Hf3Si3N8 in R3 by WC -> computed widest DOS gap near the Fermi level EF 2.662 eV, computed gap between the highest occupied and lowest unoccupied levels 2.662 eV
ScInN2(11-20) slab in R-3m, film thickness 4.9 Å by LDA -> electron work function 4.51 eV
BaNiS2(100) slab in P4/nmm, film thickness 4.3 Å by GGA-PBEsol -> DOS within ~0.2 eV of EF 0.897 states/eV per atom
Ta2WN3 in R32 by GGA-PBEsol -> ρ_calc 15.56 g/cm^3, average nearest-neighbor distance 2.203 Å, a-axis lattice constant 5.032 Å, lattice parameter c 8.579 Å, W–neighbour distance averaged over the 6 closest atoms 2.205 Å, Ta–neighbour distance averaged over the 6 closest atoms 2.204 Å
CoNi2Si6 in Immm by GGA-PBEsol -> DOS within ~0.2 eV of EF 0.148 states/eV per atom
Pt4Te7S in P3, Bi substituting for Te (Bi_Te) (site 2 of 3), site fraction 1/21 by r²SCAN -> DOS within ~0.4 eV of EF 0.329 states/eV per atom
ZrTi3O8 in Cmmm, Pd substituting for Ti (Pd_Ti) (site 1 of 2), site fraction 1/6 by GGA-PBEsol -> a-axis lattice constant 6.588 Å, b-axis lattice constant 6.599 Å, lattice parameter c 6.056 Å, average nearest-neighbor distance at the 6-coordinate dopant site 1.996 Å, ΔV/V (per-atom volumes) 0.331 %
CoNiGe2(010) slab in Pmc21, film thickness 17.9 Å by GGA-PBE -> surface energy γ 1.78 J/m^2
Be2ZnCdSe3Te in Pmm2 by GGA-PBE -> Zn–neighbour distance averaged over the 4 closest atoms 2.490 Å
HfZrN2Cl2 in R3m, 2D form, 1-layer-thick film by GGA-PBE -> computed bandgap 2.08 eV
BiVS2Se2 in Pm by PBE+D3(BJ) -> a-axis lattice constant 5.472 Å, b-axis lattice constant 3.589 Å, lattice parameter c 6.805 Å, ρ_calc 5.995 g/cm^3, average nearest-neighbor distance 2.456 Å, β (conventional cell) 92.60 degrees
In2Ga2S2TeSe in P31m by PET-OMat-S+D3(BJ) (machine-learned potential) -> V/N 26.7 Å³/atom
HfTiZr2O8 in P-1 by GGA-PBEsol -> Ti–neighbour distance averaged over the 6 closest atoms 1.982 Å
ZrSnS4 in Imma by LDA -> computed direct band gap 0.236 eV
Cs2MgZnF6 in Fm-3m by GGA-PBEsol -> static dielectric constant κ 8.3
GeSb2SeTe3, neutral Sb vacancy (next to 3 Se and 3 Te) in a sheet, 28-atom cell by GGA-PBEsol (remark: doubtful) -> electron work function 4.86 eV
Sc2AsPO8 in I-4m2 by r²SCAN -> polycrystalline P-wave velocity 8.196 km s⁻¹, shear sound speed (polycrystalline) 4.451 km s⁻¹, θD^el 664.3 K
Hf2ZrTiS8 in P2/m, neutral S vacancy (next to 2 Hf and 1 Zr), 24-atom cell by PBE+D3(BJ) -> mean outward displacement of first-shell atoms from the defect site 0.049 Å, largest displacement magnitude among host-lattice atoms 0.083 Å
Bi2InSbTe6, Pb substituting for Bi (Pb_Bi) (site 2 of 2) in a sheet, site fraction 1/4 by MACE-MPA-0 (machine-learned potential) -> substitutional energy -0.02 eV
BP in P63/mmc, 2D form, 3-layer-thick film by LDA -> electron affinity χ 5.32 eV
Rb2KAuO in P4/mmm by GGA-PBEsol -> V/N 31.0 Å³/atom
CaF2-type NiSi2, Pt substituting for Ni (Pt_Ni), site fraction 1/8 by GGA-PBE -> DOS within ~0.4 eV of EF 0.286 states/eV per atom
CuSn3O4 in Pmm2 by r²SCAN+rVV10 -> DOS within ~0.2 eV of EF 0.209 states/eV per atom
zircon-type LuPO4 in I41/amd by PET-OMat-S (machine-learned potential) -> V/N 11.6 Å³/atom [experiment: volume = 11.45 Å³/atom (diffraction)]
Ni3Al4 in C2/m, (001) surface, 4.6 Å film by GGA-PBEsol -> DOS within ~0.2 eV of EF 0.650 states/eV per atom
δ-GaSe in P63mc, 2D form, 3-layer-thick film by HSE06@PBE -> electron affinity χ 3.70 eV [experiment: GaSe (phase not stated): electron affinity = 3.35 eV]
Mg2Zn3O5 in Cm by mBJ (remark: doubtful) -> hole effective mass (harmonic mean over directions) 1.299 m₀
MgHf2N3I in P4/mmm by GGA-PBE -> a-axis lattice constant 3.169 Å, lattice parameter c 10.61 Å
MnNiAl2(110) slab in P4/mmm, film thickness 9.9 Å by r²SCAN -> electron work function 4.58 eV
Ga3Sc2AlP3N3 in Cm by LDA (remark: doubtful: it includes the strain energy of another functional's geometry) -> E_mix (ref. Ga3Sc2AlN6 and Ga3Sc2AlP6, both P31m) -26.93 meV per atom
GaAl5Sb6 in Pm, neutral missing Sb atom (v_Sb) (site 5 of 6), 24-atom host supercell by r²SCAN+D3(BJ) (remark: doubtful) -> net spin magnetization integrated over the cell 0.333 μB, largest on-site spin moment 0.029 μB
SnSSe in I41md, Bi substituting for Sn, 1 in 8 by r²SCAN -> substitutional energy 1.07 eV